Computed values

LiCl in F-43m
functional: GW (G0W0 from PBEsol)
computed band-gap energy: 8.66 eV
expt.: LiCl (Fm-3m): band gap = 9.4 eV

delta-WN in P-6m2, no. 187, under uniaxial strain of +1.2% in the [1-100] direction
functional: DFT-LDA
electronic density of states near the Fermi level (within about 0.2 eV): 0.489 states/eV per atom
⟨vF⟩: 7.304 10⁵ m/s
E_strain: 2.557 meV atom⁻¹
axial stress under uniaxial loading (tensile positive): 6.657 GPa

L12 TaIr3 in Pm-3m
functional: MS2
V/N: 14.6 Å³/atom
expt.: volume = 14.67 Å³/atom (diffraction)

hcp Sn in P63/mmc
functional: SCAN
computed band-gap energy: 0.00 eV
expt.: Sn (Fd-3m): band gap = 0 eV (at an unstated temperature)

PtAgCu2 in P2
functional: r2SCAN meta-GGA
remark: doubtful: it includes the strain energy of another functional's geometry
ΔHf: -0.01 eV per atom

hcp Cu in P63/mmc, no. 194, (11-20) in-plane biaxial strain of +1.2%
functional: GGA-PBE
remark: doubtful
E_strain: 2.610 meV atom⁻¹

Mo1 Pt5 in Cm, no. 8, (001) in-plane biaxial strain of +1%
functional: MACE-MPA-0 (machine-learned potential)
E_strain: 2.190 meV atom⁻¹
mean in-plane stress σ∥ (positive = tensile): 2.138 GPa

Bi1 Nb1 O6 Sr2 in P4/mmm, no. 123
functional: PET-OMAD-S (machine-learned potential)
V/N: 15.0 Å³/atom

fcc Ti
functional: GGA-PBEsol
V/N: 16.7 Å³/atom
expt.: Ti (P63/mmc): volume = 17.66 Å³/atom (diffraction)

Cr2 Mo1 N3 in P-62c, no. 190
functional: GGA-PBE
energy relative to the P-62m ordering with 50% unlike pairs: -9.758 meV atom⁻¹

Hf1 Nb1 O6 Sr2 in I4/m, no. 87
functional: GGA-PBE
ΔHf: -3.10 eV per atom

Bi1 Ga1 O4 in P3121, no. 152
functional: GGA-PBE
crystallographic density Dx: 5.626 g cm⁻³
mean nearest-neighbour distance: 1.892 Å
unit-cell edge length a: 5.289 Å
c-axis length: 12.53 Å
⟨dNN⟩ (Bi site, 4-fold coordination): 2.030 Å

3R-ScCuO2, strained +2.25% in shear between [11-20] and [1-100]
functional: GGA-PBEsol
minimum optical phonon frequency ω_min at the Γ point (imaginary modes negative): 131.7 cm-1
direction-averaged optical dielectric constant: 6.069
directionally averaged long-wavelength refractive index: 2.464

ordered Mg0.5Zn0.5Sn0.5Ge0.5O3 in R3, no. 146, at a pressure of 2 GPa
functional: GGA-PBEsol
V/N: 10.5 Å³/atom

γ-Si3N4 in Fd-3m
functional: revTPSS
V/N: 8.3 Å³/atom
expt.: Si3N4 (P63/m): volume = 10.39 Å³/atom (150 K, diffraction)

Co1 Te2 Zn1 in P-3m1, no. 164, under uniaxial strain of +0.75% in the [11-20] direction
functional: AM05
V/N: 19.6 Å³/atom

In9 Lu2 Sc1 in P-3m1, no. 164
functional: GGA-PBE
ΔHf: -0.32 eV per atom

Cd1 Cu1 S1 Se1 in R3m, no. 160
functional: AM05
remark: doubtful: it includes the strain energy of another functional's geometry
ΔHf: -0.19 eV per atom

Se2 Zr1, isolated sheet
functional: GGA-PBEsol
ionization potential (IP): 5.53 eV

CaRu2TiO6 in R32
functional: MACE-MPA-0 (machine-learned potential)
remark: without LO-TO splitting
highest optical phonon frequency at Γ: 596 cm-1

Al1 Ga1 N3 Sc1 in I4mm, no. 107, (001) in-plane biaxial strain of -2%
functional: CHGNet 0.3.0+D3(BJ) (machine-learned potential)
E_strain: 6.139 meV atom⁻¹
mean in-plane stress σ∥ (positive = tensile): -5.530 GPa

Lu1 O4 Ta1 in P21, no. 4
functional: SevenNet-0+D3(BJ) (machine-learned potential)
minimum optical phonon frequency ω_min at the Γ point (imaginary modes negative): 97.66 cm-1

Cs2FCl in R-3m
functional: r2SCAN meta-GGA
V/N: 34.1 Å³/atom

CdZnO2 in P3m1, +2% uniaxial strain along [0001], other dimensions held
functional: GGA-PBEsol
mean nearest-neighbour distance: 2.030 Å
minimum first-shell coordination distance d_min of Zn: 1.952 Å
distance from zinc to the furthest atom in its first coordination sphere: 2.042 Å